{"formula": "V3Zn", "sg": "P4/mmm", "xc": "AM05", "E_form [eV per atom]": -0.01}
{"formula": "GaIn2N3", "sg": "P-3m1", "case": "uniaxially strained by -1.5% along [0001]", "xc": "LDA", "strain energy [meV/atom]": 3.109, "uniaxial tensile stress (negative in compression) [GPa]": -5.520}
{"formula": "PdF2-type MgF2", "case": "at 2 GPa", "xc": "MS2", "theoretical energy band gap [eV]": 7.70, "experimental value": "MgF2 (P42/mnm) at ambient pressure: band gap 12.4 eV (reflectance)"}
{"formula": "GaTi3", "sg": "I4/mmm", "xc": "r2SCAN", "volume per atom [Å3/atom]": 16.2, "experimental value": "GaTi3 (P63/mmc): volume 16.54 Å³/atom (diffraction)"}